Simulation summary

Within HSE06+BSE, MgSO4 in F-43m is found to have a lowest direct exciton binding energy of 1.978 eV, a reflectivity at 589 nm of 3.199 % and a refractive index n (λ = 589 nm) of 1.436. As measured, MgSO4 (rhombic) has a refractive index of 1.56 (at 589 nm).
Within v2-sregTM, the Ga2PtRhCa (100) surface in P4/nmm (4.2 Å slab) (remark: doubtful) is found to have a mean density of states in a window of roughly ±0.2 eV centred on EF of 0.589 states/eV per atom.
the AlAu (100) surface in Pnma (12.4 Å slab) was studied in DFT (PBEsol) (remark: doubtful), where its mean density of states in a window of roughly ±0.2 eV centred on EF equals 0.378 states/eV per atom.
Ba substituting for La in La2Ag3CuAl4 in C222 (1 in 6) was studied in r2SCAN-L (remark: doubtful: it includes the strain energy of another functional's geometry), where its substitution energy equals 0.97 eV.
The Sr(Ba) defect (12-fold site) in Ta2Ba2O7 in Cmcm (1 out of 8) was studied in DFT (r2SCAN), where its length of lattice vector a equals 4.035 angstrom, its b equals 27.34 angstrom, its unit-cell edge length c equals 5.867 angstrom, its ⟨d⟩ from the doped site to its 12 NNs equals 2.823 angstrom and its relative variation of the volume per atom equals -0.520 %.
Within DFT (r2SCAN), Al2Ni8RhNb in P4/mmm is found to have a length of lattice vector a of 3.640 angstrom and a unit-cell edge length c of 10.52 angstrom.
Within DFT (PBEsol), Rh2SrB2 in Fddd is found to have a mean atomic volume of 14.8 Å^3/atom. In experiments on it, the volume is 15.02 Å³/atom (diffraction).
A neutral La vacancy in MgLa3O in Pm-3m (40-atom cell) was studied in hybrid DFT (HSE06), where its mean density of states in a window of roughly ±0.4 eV centred on EF equals 0.709 states/eV per atom.